Computed values

Within LAK, Cs2AgSbBr6 double perovskite [Fm-3m] is found to have a calculated lowest direct bandgap of 2.398 eV.

BaHf2O5 [C2/m] (+1.5% uniaxial strain along [010]) was studied in PBEsol, where its calculated lowest direct bandgap equals 3.649 eV.

Ga4PN3 [P-43m, no. 215] was studied in PBE0, where its calculated lowest direct bandgap equals 1.304 eV.

Within GLLB-SC, Cu3TaTe4 [P-43m, no. 215] is found to have a calculated lowest direct bandgap of 2.280 eV.

Within HSE06@PBE, wurtzite CdTe ((0001)-plane biaxial strain: -2%) is found to have a calculated lowest direct bandgap of 1.279 eV. Experiment gives CdTe (P63mc) a band gap of 1.47 eV (film, UV-Vis absorption).

Within MS2, PbCdSe2 [P3m1] is found to have a calculated lowest direct bandgap of 1.817 eV.

ZrSi3O8 [C2/m, no. 12] was studied in PBE0, where its calculated lowest direct bandgap equals 5.574 eV.

Within HSE06@PBE, SnSi2O6 [C222, no. 21] (+4.5% (001) biaxial strain, out-of-plane dimension fixed) is found to have a calculated lowest direct bandgap of 4.748 eV.

Within PBE0, ScGaAl2N4 [P3m1] (+1.5% biaxial strain in the (0001) plane) is found to have a calculated lowest direct bandgap of 5.067 eV.

KScBr4 [Cmmm, no. 65] (+3% shear, axes [001] and [100]) was studied in PBE0, where its calculated lowest direct bandgap equals 4.522 eV.

Within HSE06, ordered Sn0.25Ge0.75Br2 [P-6m2, no. 187] is found to have a calculated lowest direct bandgap of 2.912 eV.

Within PBE, ordered Ge0.75Si0.25O2 [P2/m, no. 10] (uniaxially strained by +0.8% along [001]) is found to have a calculated lowest direct bandgap of 1.839 eV.

Cu2ZnO4 [I4_1/amd, no. 141] was studied in HSE06, where its calculated lowest direct bandgap equals 2.353 eV.

Within HSE06, HfZrTiGeO8 [I-4] is found to have a calculated lowest direct bandgap of 5.151 eV.

Within GW (G₀W₀@PBE), cubic perovskite KTaO3 (uniaxially strained by +3% along [110], zero transverse strain) is found to have a calculated lowest direct bandgap of 3.887 eV. In the lab, unstrained KTaO3 (Pm-3m) shows a smallest direct gap of 4.15 eV (295 K, spectroscopic ellipsometry).

MgZn2Se3 [P3m1, no. 156] was studied in PBEsol, where its calculated lowest direct bandgap equals 1.433 eV.

Within LDA, GeSi5C6 [P31m] (+0.5% biaxial strain in the (10-10) plane) is found to have a calculated lowest direct bandgap of 2.240 eV.

In2AlSb3 [P3m1] (+1% uniaxial strain along [11-20]) was studied in PBE0, where its calculated lowest direct bandgap equals 1.692 eV.

SrAgAs [P6_3/mmc, no. 194] was studied in HSE06, where its calculated lowest direct bandgap equals 0.284 eV.

Within rev-vdW-DF2, WCrO6 [Amm2, no. 38] is found to have a calculated lowest direct bandgap of 1.683 eV.

Within LDA, ordered Ge0.25Si0.75O2 [Cmmm, no. 65] (+3.38% shear, axes [010] and [001]) is found to have a calculated lowest direct bandgap of 3.937 eV.

Ge8S2Se5Te [Pm] (-2% uniaxial strain along [100]) was studied in LDA, where its calculated lowest direct bandgap equals 0.518 eV.

Within HSE06@PBE, 1T-HfSe2 [P-3m1, no. 164] ((0001)-plane biaxial strain: -1.5%) is found to have a calculated lowest direct bandgap of 2.038 eV. As measured, unstrained HfSe2 (1T, P-3m1) has a smallest direct gap of 2.02 eV (reflectivity).

rock-salt YbSe [Fm-3m] (+2% biaxial strain in the (001) plane) was studied in HSE06 (remark: 4f levels left out), where its calculated lowest direct bandgap equals 3.643 eV.